First-principles data

Ag2VO4 in Fd-3m by a learned potential, which relaxed it where DFT didn't -> volume from machine-learning force field relaxation without DFT refinement 12.59 A^3/atom, formation energy of the structure optimised solely with a machine-learnt potential -1.153 eV atom⁻¹, energy above the convex hull after relaxation with a machine-learned potential alone 126 meV atom⁻¹
cerium niobium oxide CeNb2O6 in Cmmm by PBEsol -> energy to promote an f electron to empty band states (Hubbard-I limit) 3.5 eV
cobalt tantalum oxide CoTaO4 in P2/c by r²SCAN+U -> formation energy -2.31 eV atom⁻¹
Zr3O5Se in Pmmn by HSE06 -> computed electronic band gap 2.56 eV
intermetallic Na7Ca4Bi5 in I-4 by r2SCAN -> magnetic moment 0.00 Bohr magnetons per atom
potassium silver chromium oxide KAgCrO4 in P1, no spin by r²SCAN+U -> V/N 16.3 A^3/atom
Li2ZnTiO4 in P2/m by HSE06 -> computed electronic band gap 3.41 eV
lithium magnesium molybdenum fluoride LiMgMoF6 in Cm by r²SCAN+U -> formation energy -3.16 eV atom⁻¹
potassium vanadium selenide KV2Se4 in P-1 by PBE -> crystal density 4.31 g/cc, energy relative to competing phases -39 meV atom⁻¹, cohesive energy 4.05 eV atom⁻¹
RuPSe in P21/c by GW (G0W0 from r²SCAN) -> computed electronic band gap 1.70 eV
Cr6Ni16Si7 G phase by r2SCAN -> maximum magnetic moment on an individual atom 3.31 μB, magnetisation μ0M 0.29 T, unsigned degree of spin polarisation at EF 14 %, energy of the lowest non-ferromagnetic order relative to the ferromagnetic state -212 meV per magnetic atom
cesium mercury aluminum fluoride CsHg2AlF6 in Pmmm by r2SCAN -> formation energy -2.70 eV atom⁻¹
Li3Mn2Sc3O8 in P3m1 by r²SCAN+U -> V/N 10.8 A^3/atom
rubidium cobalt oxide RbCoO2 in P4/nmm by r²SCAN+rVV10 -> magnetic moment 0.00 Bohr magnetons per atom
Sr3CoO3I2 in P-6m2 by r²SCAN+U -> V/N 23.9 A^3/atom
intermetallic ScIrGa in Pnma by r2SCAN -> V/N 17.0 A^3/atom
barium magnesium fluoride Ba2MgF6 in I4/mmm by r2SCAN -> crystal density 5.15 g/cc, energy relative to competing phases 6 meV atom⁻¹, cohesive energy 5.30 eV atom⁻¹
intermetallic LaMgPt in P-62m by r2SCAN -> magnetic moment 0.00 Bohr magnetons per atom
V2MoO6F4 in P21 by r²SCAN+rVV10 -> formation energy -2.56 eV atom⁻¹
ClO2F in Cc by r²SCAN+rVV10 -> magnetic moment 0.00 Bohr magnetons per atom
Mn3Fe2O2F8 in P42/mnm by r²SCAN+U -> magnetisation μ0M 0.32 T, energy of the lowest non-ferromagnetic order relative to the ferromagnetic state -101 meV per magnetic atom
rubidium hexachloroplumbate in Fm-3m by r2SCAN -> crystal density 3.60 g/cc, energy relative to competing phases -48 meV atom⁻¹, cohesive energy 2.91 eV atom⁻¹
CaSnSe2 in P4/mmm by r²SCAN+rVV10 -> V/N 26.4 A^3/atom
rubidium tetrachlorochromate(II) in I4/mmm by r²SCAN+rVV10 -> crystal density 2.71 g/cc, energy relative to competing phases 50 meV atom⁻¹, cohesive energy 3.46 eV atom⁻¹; vs measured: Rb2CrCl4 (phase not stated): density = 2.91 g/cm³
sodium ruthenium tantalum oxide Na2RuTaO6 in R-3 by r2SCAN -> magnetic moment 0.00 Bohr magnetons per atom
lithium copper manganese telluride LiCuMnTe2 in Fdd2 by a study of an altermagnet's splitting in HSE06 (with r²SCAN's k-mesh correction) -> average altermagnetic spin splitting (HSE06) 0.068 eV
potassium manganese oxide KMn2O4 in P21/m by PBE -> crystal density 3.89 g/cc, energy relative to competing phases -13 meV atom⁻¹, cohesive energy 4.79 eV atom⁻¹, DOS at the Fermi level 0.52 per eV per atom
lanthanum actinium gold antimonide La2AcAu3Sb4 in I-42d by r²SCAN+rVV10 -> magnetic moment 0.00 Bohr magnetons per atom
K3Ba(C2)(CN)3 in Amm2 by HSE06 -> computed electronic band gap 3.59 eV
belloite (Cu(OH)Cl) by r2SCAN -> V/N 12.8 A^3/atom; vs measured: volume = 12.85 Å³/atom (diffraction)
lead fluoride in Fddd by PBE -> magnetic moment 0.00 Bohr magnetons per atom
Rb2Sr(O2)2Ne in I-42d by r2SCAN -> V/N 17.7 A^3/atom